First-principles data

r2SCAN predicts that monoclinic Zr4FeNiAs2 in Pm has an a-axis lattice constant of 5.351 angstrom, a unit-cell parameter b of 3.709 angstrom, a c-axis length of 7.570 angstrom, a density ρ of 7.382 g/cm^3, an average nearest-neighbor distance of 2.542 angstrom and a mean bond length at the Zr site for 7-fold coordination of 2.800 angstrom. PBEsol predicts that AmOBr in P4/nmm has an a-axis lattice constant of 3.891 angstrom and a c-axis length of 8.087 angstrom. As measured, it has a = 3.982, c = 7.644 Å (diffraction).